Simulation summary

- Cs2NaInBr3Cl3 in #42: TM volume per atom 31.1 Å³ per atom
- Na2BaSrAs2 in #115: PBEsol+D3(BJ) volume per atom 30.6 Å³ per atom
- Ti3C2Si MAX phase: SCAN+rVV10 volume per atom 12.0 Å³ per atom [measured: volume 11.89 Å³/atom (diffraction)]
- CaSn2 in P21/m: BEEF-vdW volume per atom 29.0 Å³ per atom
- HfPd in #11: HSE12s volume per atom 18.6 Å³ per atom
- epsilon-Au3In, under uniaxial strain of -3% in the [001] direction: r2SCAN volume per atom 18.3 Å³ per atom [measured: unstrained Au3In (Pmmn): volume 17.98 Å³/atom (diffraction)]
- KMg2GaO4 in I-42m: r2SCAN volume per atom 13.0 Å³ per atom
- Hf3TiN3 in #160: HSEsol volume per atom 12.3 Å³ per atom
- Cs2Sn2Br5I in Amm2: r2SCAN volume per atom 41.2 Å³ per atom
- calcium perrhenate in #164: r2SCAN+rVV10 volume per atom 15.4 Å³ per atom
- ordered Mg0.75Zn0.25Te in #215: TM volume per atom 31.8 Å³ per atom
- Zr2Zn3Al in Pmm2: SevenNet-0 (machine-learned potential) volume per atom 17.6 Å³ per atom
- rhombohedral tricalcium silicate, under uniaxial strain of +0.5% in the [0001] direction: PBEsol volume per atom 13.5 Å³ per atom [measured: unstrained Ca3SiO5 (R3m): volume 13.10 Å³/atom (diffraction)]
- Ti2MoAl in #123: r2SCAN+SOC volume per atom 16.0 Å³ per atom
- ScPtPdIn in F-43m: LDA volume per atom 16.7 Å³ per atom
- Ba2CuAl7 in #115: HSE03 volume per atom 23.0 Å³ per atom